Calculated properties

According to MACE-MPA-0 (machine-learned potential), Ta₃WCo₂ (space group Fmm2) (+0.75% biaxial strain parallel to (001)) (remark: without LO-TO splitting) has a highest optical phonon frequency at Γ of 218 cm⁻¹.

At the DFT-r2SCAN level, Ta2Nb2CN (space group P3m1) (+1% biaxial strain in the (0001) plane) (remark: without LO-TO splitting) shows a highest optical phonon frequency at Γ of 622 cm⁻¹.

According to PET-OMat-S (machine-learned potential), La2RuRhGe2 (space group P-4m2) (remark: without LO-TO splitting) has a highest optical phonon frequency at Γ of 224 cm⁻¹.

According to DFT-HSE06, YMn2SiP (space group I4mm) (remark: doubtful; without LO-TO splitting) has a highest optical phonon frequency at Γ of 403 cm⁻¹.

At the PET-MAD-S 1.6 (machine-learned potential) level, InGa₅P₆ (space group R3) (remark: without LO-TO splitting) shows a highest optical phonon frequency at Γ of 377 cm⁻¹.

At the GFN1-xTB (tight binding) level, ZrPt2SSe5 (space group P3m1) (+1.5% uniaxial strain along [0001]) (remark: doubtful: it relaxed to a cell whose proportions differ from the given one's by over 8%; without LO-TO splitting) shows a highest optical phonon frequency at Γ of 262 cm⁻¹.

At the DFT-PBEsol level, Sr₂AgO₂I (space group R3̄m) (remark: without LO-TO splitting) shows a highest optical phonon frequency at Γ of 541 cm⁻¹.

According to DFT-r2SCAN, ZnInAl (space group P4/nmm) (remark: without LO-TO splitting) has a highest optical phonon frequency at Γ of 272 cm⁻¹.

According to MACE-MPA-0+D3(BJ) (machine-learned potential), InSiTe₃ (space group P3̄1m) (-1.6% [11̄00] uniaxial strain) (remark: without LO-TO splitting) has a highest optical phonon frequency at Γ of 493 cm⁻¹.

At the r2SCAN+rVV10 level, Ge2STe (space group R3m) (at 4 GPa) (remark: without LO-TO splitting) shows a highest optical phonon frequency at Γ of 229 cm⁻¹.

At the DFT-r2SCAN level, In₂Al₅As₆Sb (space group R3m) (-2.25% biaxial (0001) strain at constant perpendicular cell length) (remark: without LO-TO splitting) shows a highest optical phonon frequency at Γ of 387 cm⁻¹.

According to PET-OMat-S (machine-learned potential), Cs2AuCl (space group Fm-3m) (remark: without LO-TO splitting) has a highest optical phonon frequency at Γ of 69 cm⁻¹.

According to DFT (LDA), Be3HgTe4 (space group P-43m) (-1.5% biaxial strain in the (110) plane) (remark: without LO-TO splitting) has a highest optical phonon frequency at Γ of 501 cm⁻¹.

At the DFT-r2SCAN level, RbNaTeCl₆ (space group P312) (remark: without LO-TO splitting) shows a highest optical phonon frequency at Γ of 278 cm⁻¹.

According to r2SCAN+D3(BJ), CuSiSO2 (space group Pmc21) (at 4 GPa) (remark: without LO-TO splitting) has a highest optical phonon frequency at Γ of 979 cm⁻¹.

According to DFT-r2SCAN, YRhTe (space group F-43m) (remark: without LO-TO splitting) has a highest optical phonon frequency at Γ of 184 cm⁻¹.

According to DFT-PBEsol, CaZn₂P (space group Cm) (remark: without LO-TO splitting) has a highest optical phonon frequency at Γ of 314 cm⁻¹.

According to DFT-PBEsol, IrPt (space group R-3m) (remark: without LO-TO splitting) has a highest optical phonon frequency at Γ of 208 cm⁻¹.

According to PET-MAD-S 1.6+D3(BJ) (machine-learned potential), ordered Cd₀.₅Hg₀.₅Se (space group Cm) (+0.75% biaxial strain parallel to (001)) (remark: without LO-TO splitting) has a highest optical phonon frequency at Γ of 185 cm⁻¹.

According to DFT-r2SCAN, In₂GaAlO₆ (space group P6̄m2) (under 5 GPa) (remark: without LO-TO splitting) has a highest optical phonon frequency at Γ of 771 cm⁻¹.

According to DFT-r2SCAN, Cd₃Al₂Te₆ (space group R3) (using the Zn₃Al₂Te₆ cell parameters) (remark: without LO-TO splitting) has a highest optical phonon frequency at Γ of 329 cm⁻¹.

At the DFT-PBEsol level, WNi₄Al₃ (space group I4/mmm) (remark: without LO-TO splitting) shows a highest optical phonon frequency at Γ of 372 cm⁻¹.

According to DFT-r2SCAN, TaCu (space group P4/nmm) (remark: without LO-TO splitting) has a highest optical phonon frequency at Γ of 204 cm⁻¹.

At the r2SCAN+rVV10 level, Sc₃BiSeTe₅ (space group Cm) (+2% biaxial (100) strain at constant perpendicular cell length) (remark: without LO-TO splitting) shows a highest optical phonon frequency at Γ of 249 cm⁻¹.

At the PET-OMat-S (machine-learned potential) level, CoPt₈ (space group I4/mmm) (remark: without LO-TO splitting) shows a highest optical phonon frequency at Γ of 171 cm⁻¹.

According to PET-MAD-S 1.6 (machine-learned potential), MgHfRuRh (space group F4̄3m) (remark: without LO-TO splitting) has a highest optical phonon frequency at Γ of 294 cm⁻¹.

According to HSEsol, Mg₂Cd₂STe₃ (space group Cm) (remark: without LO-TO splitting) has a highest optical phonon frequency at Γ of 290 cm⁻¹.

According to CAM-B3LYP, Zn₂TiO₄ (space group P3̄m1) (remark: without LO-TO splitting) has a highest optical phonon frequency at Γ of 795 cm⁻¹. As measured, Zn2TiO4 (alloy, Fd-3m) has a highest zone-centre phonon of 721 cm⁻¹ (295 K, polarized Raman).

At the PET-OMat-S (machine-learned potential) level, MnSi₂ (space group P6₄22) (remark: without LO-TO splitting) shows a highest optical phonon frequency at Γ of 456 cm⁻¹.

According to MACE-MPA-0 (machine-learned potential), Hf₂TaAl (space group P4/mmm) (remark: without LO-TO splitting) has a highest optical phonon frequency at Γ of 242 cm⁻¹.

According to DFT-r2SCAN, Y2ZnCo3 (space group R-3m) (remark: doubtful: it relaxed to a cell whose proportions differ from the given one's by over 8%; without LO-TO splitting) has a highest optical phonon frequency at Γ of 230 cm⁻¹.

At the DFT-HSE06 level, VPd5Zn (space group P4/mmm) (remark: without LO-TO splitting) shows a highest optical phonon frequency at Γ of 253 cm⁻¹.